Formula & Symmetry & System & observed & Method & Remark & Result \\
\hline
TeAsBr & C2/m, monoclinic & - & - & HSE06+D3 & - & me* 0.26 m0 \\
YSc2Pd3 & P4/mmm & - & - & SCAN & doubtful: it includes the strain energy of another functional's geometry & enthalpy of formation -1.0 eV atom⁻¹ \\
Mn3N2 & I4/mmm, tetragonal & (001)-plane biaxial strain: +2%, cell clamped out of plane & - & DFT (PBEsol) & not the ground state; doubtful: a control may not isolate what it is meant to, or may not be quite as described & net magnetic moment μ 1.5 Bohr magnetons per atom \\
CaZrN2 & R-3m & P2/m order with 50% unlike pairs & - & N12 & doubtful: it includes the strain energy of another functional's geometry & ΔE relative to the R-3m configuration -0.001 meV atom⁻¹ \\
FePt2Mn & Pmmm, orthorhombic & - & - & DFT (PBEsol) & not the ground state & net magnetic moment μ 1.7 Bohr magnetons per atom \\
Ta2In2C & R-3m, rhombohedral & - & - & DFT (PBEsol) & - & electronic density of states near the Fermi level (within about 0.2 eV) 0.374 states/eV per atom; VRH shear modulus G 76.77 GPa; Hill Young's modulus EH 195.5 GPa; elastic stiffness c11 257.5 GPa; elastic stiffness c12 76.94 GPa; elastic stiffness c13 84.94 GPa \\
HfZr7C4As & R3m, rhombohedral & - & - & DFT (PBEsol) & - & mean atomic volume 17 Å^3/atom \\
UBiTe & P4/nmm, tetragonal & (001)-plane biaxial strain: +3%, cell clamped out of plane & - & hybrid DFT (HSE06) & - & computed VBM–CBM gap 0.0 eV \\
NbMnCoPt & Pmmm & - & - & PET-OMat-S (machine-learned potential) & - & lowest zone-centre optic mode frequency (negative when imaginary) 119.4 cm^-1 \\
Ti6P2O & C2/m, monoclinic & - & - & hybrid DFT (HSE06) & - & mean atomic volume 14 Å^3/atom \\
KCuBi2O2Se2 & P-4m2, tetragonal & constrained to the AgCuBi2O2Se2 lattice & - & hybrid DFT (HSE06) & - & average nearest-neighbor distance 2.546 angstrom; ⟨dNN⟩ (K site, 8-fold coordination) 2.788 angstrom \\
YTiAu6 & P1, triclinic & P1 configuration, 67% heteroatomic pairs & - & DFT (r2SCAN) & - & mean atomic volume 18 Å^3/atom \\
Bi3Se4 & R-3m & at 2 GPa & - & HSE06+D3(BJ) & - & computed VBM–CBM gap 0.0 eV \\
C16H15 & P-1, triclinic & external pressure of 1.5 GPa & C16H15 (P-1): a = 8.157, b = 8.816, c = 9.173 Å (single crystal, 100 K, single-crystal X-ray diffraction, on the paper's own axes) & r2SCAN+D3(BJ) & - & cell parameter a 8.191 angstrom; length of lattice vector b 7.636 angstrom; cell length c 8.643 angstrom; calculated density 1.418 g cm⁻³; average nearest-neighbor distance 1.157 angstrom; minimum first-shell distance around C 1.081 angstrom \\
CdCr2Si2O8 & P-3c1, trigonal & - & - & PBE+U & - & cell parameter a 5.157 angstrom; cell length c 15.60 angstrom \\
L10 CoPt & P4/mmm & -0.75% biaxial strain in the (001) plane & - & DFT (r2SCAN) & doubtful & E_strain 1.953 meV atom⁻¹ \\
Ni3Sn4 & C2/m, monoclinic & -3.6% [100] uniaxial strain & unstrained Ni3Sn4 (C2/m): band gap = 0 eV (metallic, no gap) & hybrid DFT (HSE06) & - & computed VBM–CBM gap 0.0 eV \\
CoPtV2Si4 & Pm, monoclinic & - & - & DFT (r2SCAN) & doubtful: it relaxed to a cell whose proportions differ from the given one's by over 8% & electronic density of states near the Fermi level (within about 0.2 eV) 0.397 states/eV per atom; spin polarization near EF 18.95 %; highest spin moment of any atom 0.819 μ_B \\
perovskite YScO3 & - & - & - & SevenNet-0+D3(BJ) (machine-learned potential) & - & mean atomic volume 12 Å^3/atom \\
NiCu5Sn2 & Pmm2, orthorhombic & - & - & DFT (r2SCAN) & - & mean atomic volume 14 Å^3/atom \\
Sc5PdSi4 & P4/mmm, tetragonal & - & - & PET-OMat-S (machine-learned potential) & doubtful: the cell's symmetry or starting geometry may have kept it from a lower structure; without LO-TO splitting & highest phonon wavenumber at q = 0 (without LO–TO splitting) 269 cm^-1 \\
RuMoN2 & R-3m, rhombohedral & constrained to the TiMoN2 lattice & - & DFT (r2SCAN) & - & electronic density of states near the Fermi level (within about 0.2 eV) 0.960 states/eV per atom; Fermi-surface average of vF 3.077 10⁵ m/s \\
GaVO4 & Cmmm, orthorhombic & - & - & DFT (PBEsol) & - & enthalpy of formation -2.1 eV atom⁻¹ \\
Ba3SiBr2 & Immm, orthorhombic & - & - & DFT (r2SCAN) & doubtful: the gap is so narrow that the bands may be crossed or inverted & computed lowest direct bandgap 0.081 eV \\
Nb5Mn4Rh & P4/mmm, tetragonal & - & - & PET-OMat-S (machine-learned potential) & - & enthalpy of formation -0.2 eV atom⁻¹ \\
Zn2In2GaGe & P1, triclinic & ε_biax = -1.6% in the (001) plane & - & PET-MAD-S 1.6 (machine-learned potential) & doubtful & mean atomic volume 20 Å^3/atom \\
Pd2AuAl & P4/mmm, tetragonal & - & - & DFT (r2SCAN) & - & cell parameter a 2.921 angstrom; cell length c 7.099 angstrom; calculated density 11.97 g cm⁻³; average nearest-neighbor distance 2.651 angstrom \\
Ba2AgAu4Sb3 & P-4m2, tetragonal & - & - & BEEF-vdW & doubtful: it includes the strain energy of another functional's geometry & enthalpy of formation -0.6 eV atom⁻¹ \\
CSe2 & Pnma, orthorhombic & - & - & PET-OMat-S+D3(BJ) (machine-learned potential) & without LO-TO splitting & highest phonon wavenumber at q = 0 (without LO–TO splitting) 1296 cm^-1 \\
In5Ga3Se7S & P3m1 & +2.4% biaxial strain in the (0001) plane & - & GW (G₀W₀@PBEsol) & doubtful: a single step from semilocal orbitals may not be sound here & computed VBM–CBM gap 0.6 eV \\
NaBaZnBi & F-43m & - & - & DFT (PBEsol) & doubtful & mh* (harmonic average over directions) 0.164 m0 \\
Sc3Ga & Pm-3m & - & - & DFT (LDA) & - & electronic density of states near the Fermi level (within about 0.2 eV) 1.450 states/eV per atom; Fermi-surface average of vF 2.125 10⁵ m/s \\